Simulation summary

[GGA-PBEsol] NbWV2Se8 in Imm2, #44: computed energy band gap = 0.0 eV
[GFN1-xTB (tight binding)] ordered Ge0.75Si0.25 in C2/m, #12, -0.8% (100) biaxial strain (remark: doubtful: the gap is so narrow that the bands may be crossed or inverted): computed energy band gap = 0.1 eV
[HSE06@PBE] diopside (CaMgSi2O6) in C2/c, +1% biaxial strain in the (001) plane: computed energy band gap = 7.1 eV
[GW (G0W0@PBE)] Li4Br3Cl in Pm-3m, +2.25% shear strain between [001] and [110]: computed energy band gap = 7.4 eV
[B3LYP+D3(BJ)] rock-salt LiCl in Fm-3m, #225: computed energy band gap = 8.4 eV; vs measured: band gap 9.5 eV (approximate, exciton absorption not clearly separated, optical absorption)
[HSE06] GaTe in R3m, #160: computed energy band gap = 0.8 eV; vs measured: GaTe (layered, C2/m): band gap 1.66 eV (300 K)
[HSE06@PBE] Li2CaSiO4 in I-42m, #121, at a pressure of 10 GPa: computed energy band gap = 7.9 eV
[mBJ] BeSO4 in I-4, #82, at a pressure of 8 GPa: computed energy band gap = 10.2 eV
[optB88-vdW] 1T-TaSe2 in P-3m1, #164, +2% (0001) biaxial strain, out-of-plane dimension fixed: computed energy band gap = 0.0 eV; vs measured: unstrained TaSe2 (P63/mmc): band gap 0 eV (a metal, no gap)
[PBE0] zinc-blende GaSb in F-43m: computed energy band gap = 1.8 eV; vs measured: band gap 0.68 eV (sphalerite, 298 K)
[GGA-PBEsol] LaRu3Si2 in P6/mmm, #191, -2.4% (0001) biaxial strain, out-of-plane dimension fixed: computed energy band gap = 0.0 eV; vs measured: unstrained LaRu3Si2 (phase not stated): band gap 0 eV (a metal, no gap)
[HSE03] ordered Mg0.875Zn0.125S in Cmmm, #65: computed energy band gap = 2.8 eV